compound	symmetry	system	method	volume [Å3/atom]	measured
InGaN2	Pmc21	-0.5% uniaxial strain along [001]	DFT-PBE	13.7	-
Sr2TiSnO6	P4/mmm	P4/mmm ordering, 67% unlike pairs	DFT-PBEsol	12.6	-
VTiSi2	Cmmm	+1.5% uniaxial deformation along [001]	MS2	13.8	-
MgSO	R3m	-	r2SCAN+rVV10	14.3	-
CdHgSTe	R3m	-	TPSS	31.4	-
Ga2PN	P-4m2	under an applied pressure of 4 GPa	DFT-PBE	15.4	-
BaPbTi2O6	Fm-3m	under an applied pressure of 8 GPa	PET-MAD-S 1.6 (machine-learned potential)	11.9	-
PdNi7Ge7Si	Pm	ε_biax = -0.8% in the (001) plane	SevenNet-l3i5 (machine-learned potential)	13.8	-
niobium nitride (NbN)	P63mc	-	DFT-PBE	13.3	NbN (Fm-3m): volume 10.57 Å³/atom (diffraction)
NaAg3Li4S4	P-43m	-	DFT-PBE	18.5	-
VW3Se4Te4	P3m1	-	rVV10	23.9	-
NiHgSi4	P4/mmm	under an applied pressure of 6 GPa	MACE-MPA-0 (machine-learned potential)	16.0	-
AlBN2	P3m1	under an applied pressure of 20 GPa	DFT-PBE	7.7	-
NdGa3	Pm-3m	-	DFT-PBEsol	19.3	-
Pt2Pd4GeSi2	Amm2	-0.8% uniaxial deformation along [001]	SevenNet-l3i5 (machine-learned potential)	15.0	-
Cd2HgBr3I3	I-4m2	under an applied pressure of 0.5 GPa	PBE+D3(BJ)	32.5	-
ordered In0.5Ga0.5Te	P-6m2	-	SevenNet-0+D3(BJ) (machine-learned potential)	32.4	-
SnZr2CGe2	P3m1	-	rev-vdW-DF2	21.7	-
hexagonal diamond silicon	-	-	DFT (LDA)	19.6	Si (Fd-3m): volume 20.02 Å³/atom (298 K, diffraction)
LiPd	P-6m2	ε_biax = -1.5% in the (10-10) plane	DFT-PBEsol	13.2	unstrained LiPd (P-6m2): volume 13.76 Å³/atom (diffraction)
MnCo4Ni3	P-4m2	-1.6% biaxial strain in the (100) plane	DFT-PBEsol	10.4	-
Pt2LaZn	P4/mmm	-	DFT (LDA)	18.1	-
Tl2CoGe2O6	C2221	-	PBE+U	17.0	-
In2GeSiO7	Cm	ε_biax = -1.5% in the (001) plane	PET-MAD-S 1.6+D3(BJ) (machine-learned potential)	12.2	-
aluminum antimonide (AlSb)	-	-	DFT-PBEsol	29.2	volume 28.86 Å³/atom (diffraction)
W3Cu	Cmmm	under an applied pressure of 4.5 GPa	DFT-PBEsol	14.5	-
Mg2ZnO3	I4/mmm	+1.6% uniaxial deformation along [100]	DFT (LDA)	9.3	-
tungsten trisulfide (WS3)	Pm-3m	-	PET-MAD-S 1.6 (machine-learned potential)	25.3	-
Ge2BiAsTe5	P3m1	-	rev-vdW-DF2	29.3	-
TaSi5C6	P3m1	-	GFN1-xTB (tight binding)	11.7	-
thiospinel CuIr2S4	Fd-3m	-	SevenNet-0 (machine-learned potential)	17.5	volume 17.05 Å³/atom (295 K, diffraction)
In2GeHfO7	Cm	ε_biax = -3% in the (001) plane	MACE-MPA-0 (machine-learned potential)	14.2	-